At the DFT-PBEsol level, ZnCd2C3N6 (space group C2/m) shows a mean electronic relative permittivity of 4.764 and a long-wavelength refractive index (mean over directions) of 2.183.

According to DFT-r2SCAN, orthorhombic CsLiHgTe2 (space group #67) has a mean electronic relative permittivity of 4.975 and a long-wavelength refractive index (mean over directions) of 2.231.

At the DFT-PBEsol level, cubic Na4Ca4As3P (space group #215) shows a mean electronic relative permittivity of 6.432, a long-wavelength refractive index (mean over directions) of 2.536 and a birefringence (extraordinary less ordinary index) of 0.000.

According to DFT-PBEsol, LaPbO2Br (space group I4mm) has a mean electronic relative permittivity of 5.170, a long-wavelength refractive index (mean over directions) of 2.274 and a birefringence (extraordinary less ordinary index) of -0.092.

At the r²SCAN+D4 level, GaAlN2 (space group Cm) (+0.75% uniaxial strain along [100]) shows a mean electronic relative permittivity of 4.772 and a long-wavelength refractive index (mean over directions) of 2.184. As measured, Al0.5Ga0.5N (alloy, P63mc) has an electronic permittivity of 4.4 (film, in the basal plane, infrared ellipsometry).

According to DFT-PBEsol, trigonal YIn2GaN4 (space group #156) (remark: doubtful) has a mean electronic relative permittivity of 7.768, a mean lattice thermal conductivity at 300 K of 29.74 W/(m K), a lattice thermal conductivity across the c axis at 300 K of 35.95 W/(m K), a lattice thermal conductivity along the c axis at 300 K of 17.32 W/(m K), a mean lattice thermal conductivity at 300 K with a single isotope of each element of 30.07 W/(m K) and a long-wavelength refractive index (mean over directions) of 2.787.

According to DFT-PBEsol, tetragonal Ga2SiTe (space group #122) (-1% [001] uniaxial strain) (remark: doubtful) has a mean electronic relative permittivity of 14.52 and a long-wavelength refractive index (mean over directions) of 3.811.

At the N12 level, triclinic InBiTa2O8 (space group #2) shows a mean electronic relative permittivity of 5.559 and a long-wavelength refractive index (mean over directions) of 2.358.

According to DFT-PBEsol, KBaAs (space group F-43m) (remark: doubtful) has a mean electronic relative permittivity of 6.324 and a long-wavelength refractive index (mean over directions) of 2.515.

According to DFT-r2SCAN, Na2H2Cl3F (space group Pm) has a mean electronic relative permittivity of 2.259 and a long-wavelength refractive index (mean over directions) of 1.503.

At the DFT-PBEsol level, orthorhombic K2NaI3 (space group #71) shows a mean electronic relative permittivity of 3.111 and a long-wavelength refractive index (mean over directions) of 1.764.

At the DFT-PBEsol level, monoclinic MgAgAlTe3 (space group #8) (remark: doubtful) shows a mean electronic relative permittivity of 7.812 and a long-wavelength refractive index (mean over directions) of 2.795.

According to DFT-r2SCAN, cubic Tl2PtCl6 (space group #225) has a mean electronic relative permittivity of 4.065, a long-wavelength refractive index (mean over directions) of 2.016 and a birefringence (extraordinary less ordinary index) of 0.000.

According to DFT-PBEsol, rhombohedral ordered Cd0.25Zn0.75Te (space group #160) (+1.5% [11-20] uniaxial strain) (remark: doubtful) has a mean electronic relative permittivity of 9.173 and a long-wavelength refractive index (mean over directions) of 3.029.

According to DFT-PBEsol, SrZrP2O8 (space group C2/m) (on the lattice of SrZrAs2O8) has a mean electronic relative permittivity of 3.063 and a long-wavelength refractive index (mean over directions) of 1.750.

According to DFT-PBEsol, trigonal Na3In3SeS5 (space group #157) has a mean electronic relative permittivity of 6.327, a long-wavelength refractive index (mean over directions) of 2.515 and a birefringence (extraordinary less ordinary index) of -0.370.